First-principles data

| compound | symmetry | system | lab value | method | remark | result |
|---|---|---|---|---|---|---|
| CaPS2Br | C2/m | - | - | rev-vdW-DF2 | - | calculated smallest direct gap 0.683 eV |
| BaPd2 | P6/mmm | - | - | LDA | - | cell volume per atom 24.2 Å^3/atom |
| CoPtSi4 | P4/mmm, No. 123 | at 9 GPa | - | BEEF-vdW | - | cell volume per atom 13.7 Å^3/atom |
| Ba2Zn2GePb | Amm2, No. 38 | - | - | HISS | - | calculated energy gap 0.00 eV |
| Sc2H2ClBr3 | P3m1, No. 156 | - | - | HSE06+D3 | - | calculated energy gap 3.78 eV |
| MgSc2HfO6 | R-3, No. 148 | - | - | HSE06 | - | calculated energy gap 6.45 eV |
| MnRuRhGe | F-43m, No. 216 | - | - | PBEsol | - | a 5.960 Å; density 10.40 g cm⁻³; average nearest-neighbor distance 2.581 Å |
| Y3Sc2GaN6 | Cmmm, No. 65 | - | - | LDA | - | calculated energy gap 0.29 eV |
| Li2PbSe3 | Imm2, No. 44 | - | - | B3LYP | - | calculated energy gap 1.55 eV |
| Mg2HgZnTe4 | Pmm2, No. 25 | -0.8% biaxial strain in the (100) plane | - | HSE06 | - | calculated energy gap 1.86 eV |
| TaPd2Ni | P4/mmm, No. 123 | -3.6% biaxial strain in the (001) plane, other dimensions held | - | r2SCAN | without LO-TO splitting | highest optical phonon frequency at Γ 271 cm^-1 |
| IrCu2Al3 | P-3m1, No. 164 | - | - | PBEsol | - | electrical resistivity at 300 K 11.7 μΩ cm |
| rhombohedral Sb | R-3m | +0.5% biaxial strain in the (11-20) plane | unstrained Sb (R-3m): highest zone-centre phonon 155.8 cm⁻¹ (single crystal, 7 K, femtosecond pump-probe reflectivity) | PBEsol | without LO-TO splitting | highest optical phonon frequency at Γ 141 cm^-1 |
| Sr2BaCd | P4mm | - | - | MS1 | - | formation energy from the elements -0.18 eV per atom |
| YGaF6 | Fm-3m, No. 225 | - | - | MS-B86bl | - | formation energy from the elements -3.25 eV per atom |
| RaCd2Sb2 | P-3m1, No. 164 | - | - | HSE06 | without LO-TO splitting | highest optical phonon frequency at Γ 132 cm^-1 |
| Sr2TaNbF14 | Pm, No. 6 | +0.75% biaxial strain in the (001) plane | - | r2SCAN | without LO-TO splitting | highest optical phonon frequency at Γ 656 cm^-1 |
| CdSbI | P21/m | - | - | r2SCAN+D3(BJ) | without LO-TO splitting | highest optical phonon frequency at Γ 194 cm^-1 |
| Si3CGe2 | I-4m2, No. 119 | - | - | LDA | - | formation energy from the elements 0.27 eV per atom |
| HgZn4STe4 | R3m, No. 160 | - | - | Stillinger-Weber (force field) | - | G_H 21.54 GPa; E_VRH 57.74 GPa; elastic constant C11 90.49 GPa; elastic constant C12 47.47 GPa; elastic constant C13 42.86 GPa; elastic constant C33 95.00 GPa |
| Mg2Cd4Se5Te | P3m1 | - | - | PET-OMat-S (machine-learned potential) | - | cell volume per atom 30.0 Å^3/atom |
| AgMnAlTe3 | Cm | - | - | r2SCAN+rVV10 | not the ground state | net magnetization 0.83 μB/atom |
| Ba2PbGe | C2, No. 5 | - | - | PET-OMat-S (machine-learned potential) | - | highest zone-center phonon frequency of the computed cell 134.2 cm^-1 |
| chalcopyrite ZnGeAs2 | I-42d, No. 122 | - | volume 22.40 Å³/atom (diffraction) | vdW-DF3-opt2 | - | cell volume per atom 22.9 Å^3/atom |